When the (010) surface plane of Cd₃SeTe₂ (space group No. 44) (6.9 Å slab) is calculated with PBEsol, the ionization potential is 5.46 eV. We ran HSE06@PBE on the (110) surface plane of GeO₄Sn (space group No. 109) (7.0 Å slab) and found that its theoretical Eg is 3.12 eV. When Ba2SrCo3O6 (space group C2) is calculated with HSE06, the net magnetic moment μ is 0.75 μ_B/atom. When Al4SbAs3 (space group P-43m) is calculated with PBE, the E_f is -0.38 eV atom⁻¹. Experiment gives NiSi (Pnma) a volume of 12.10 Å³/atom (diffraction). We ran PET-OMat-S (machine-learned potential) on NiSi (space group Pmmn) and found that its average volume per atom is 11.6 Å3/atom. When a Ge-for-Bi substitution in BiAl₃O₆ (bismuth aluminum oxide) (space group No. 146) (substituted fraction x = 1/4) is calculated with PBE, the cell spin magnetic moment is 1 μ_B and the largest atomic spin magnetic moment is 0.221 μ_B. When Al substituting for Si (next to 2 Si, 4 Ti and 3 Zr) in ZrTiSi2 (space group Pmn21) (1 in 16) is calculated with PBEsol, the D(E) averaged from about 0.4 eV below to about 0.4 eV above EF is 0.381 states/eV per atom. We ran PBE+rVV10L on a 2D sheet of CdI2-type hafnium(IV) selenide (4 monolayers) and found that its EA is 5.13 eV. We ran r2SCAN on substitutional Te in trigonal elemental selenium (substituted fraction x = 1/27) (remark: doubtful: it includes the strain energy of another functional's geometry) and found that its energy of substitution is 0.04 eV. In the lab, O4Sr2V (I4/mmm) shows a band gap of 0.2 eV (film, optical conductivity). When the (001) surface plane of α-O₄Sr₂V (space group No. 139) (18.8 Å slab) is calculated with HSE06, the theoretical Eg is 0.00 eV. We ran PET-MAD-S 1.6 (machine-learned potential) on Cd3Mg3Zn2S5Se3 (space group Cm) and found that its bulk modulus B0 is 57 GPa. We ran PBEsol on the (100) surface of Al5P2As3 (space group I-4m2) (4.0 Å film) and found that its specific surface energy is 0.72 J m-2.